Calculated properties

Crystal & Space group & System & measured & Theory & Result \\
\hline
La2AsBi & R-3m & - & - & r2SCAN meta-GGA & cell volume per atom 33.2 Å³/atom \\
Cs2CaMgBi2 & P-4m2 & - & - & GGA-PBEsol & ΔHf -0.64 eV atom⁻¹ \\
Zn3V2O8 & P-1 & - & - & GGA-PBEsol & isotropic aggregate VS 2.545 km s⁻¹; elastic Debye temperature θD 367.7 K \\
Nb3CoAl3Ga2 & P-62m & - & - & GGA-PBEsol & magnetic moment per atom 0.10 μB per atom \\
MoVSe4 & P-6m2 & - & - & GGA-PBEsol & magnetic moment per atom 0.15 μB per atom \\
Li2TlGaS4 & I-4 & - & - & r2SCAN meta-GGA & minimum optical phonon frequency ω_min at the Γ point (imaginary modes negative) 79.19 cm^-1; ⟨ε∞⟩ 5.257; static refractive index n(0) averaged over directions 2.293; optical anisotropy Δn (ne − no) 0.098 \\
AlInSSe2 & Cc & - & - & GGA-PBEsol & bulk modulus B0 27 GPa \\
BaAu2GeSe4 & I222 & using the BaAu2SiSe4 cell parameters & - & optB88-vdW & theoretical band gap Eg 0.59 eV \\
Sc2ZnSb & Amm2 & - & - & LDA (VWN) & N(E) within ~0.2 eV of EF 0.809 states/eV per atom; Fermi velocity averaged over the Fermi surface 2.932 10⁵ m/s \\
CuAlSnTe4 & I-4 & - & - & GGA-PBEsol & ΔHf -0.21 eV atom⁻¹ \\
Ta2Mo2CN3 & Pm & - & - & GGA-PBEsol & bulk modulus B0 366 GPa \\
Ti3SnN2 & P63/mmc & - & - & r²SCAN+SOC & N(E) within ~0.4 eV of EF 0.534 states/eV per atom \\
ordered MoIn0.5Ga0.5O4 & Imm2 & - & - & r2SCAN meta-GGA & mean In–neighbor distance (6 nearest neighbors) 2.141 Å \\
Ti2PS2 & C2/m & - & - & HSE06+D3(BJ) & theoretical band gap Eg 0.00 eV \\
BaAuZnGe2 & I4mm & - & - & HSE06 hybrid DFT & N(E) within ~0.2 eV of EF 0.305 states/eV per atom \\
CsKGa2Pb2 & P4mm & - & - & r2SCAN meta-GGA & theoretical band gap Eg 0.00 eV \\
ordered In0.4Ga0.6As0.6P0.4 & R3m & - & - & r2SCAN meta-GGA & cell volume per atom 24.0 Å³/atom \\
ordered Ge0.25Si0.75 & P-4m2 & (001) biaxial strain, ε = -1.5% & - & r2SCAN meta-GGA & strain component in the direction normal to (001) 1.091 % \\
LiAgB2S4 & I-4 & - & - & HSE06 hybrid DFT & theoretical direct band gap 3.458 eV \\
TiSi & Cmcm & - & TiSi (Pnma): Young's modulus = 264 GPa (polycrystal, nanoindentation at 50 mN) & PET-OMAD-S (machine-learned potential) & VRH shear modulus G 86.94 GPa; E_VRH 217.0 GPa; Hill-averaged Poisson ratio 0.248; vL (polycrystal) 7.732 km s⁻¹; isotropic aggregate VS 4.475 km s⁻¹; elastic Debye temperature θD 606.1 K \\
Ba4H4At3I & I4mm & - & - & GGA-PBEsol & theoretical direct band gap 2.399 eV \\
CsPS2 & R-3m & - & - & TASK & theoretical direct band gap 1.834 eV \\
ordered LaHf0.5Zr0.5Ge & Immm & - & - & r²SCAN+D3(BJ)-ATM+SOC & ΔHf -0.70 eV atom⁻¹ \\
Mg4Cd2Te5Se & P1 & - & - & revTPSS & effective mass of electrons 0.17 m_0 \\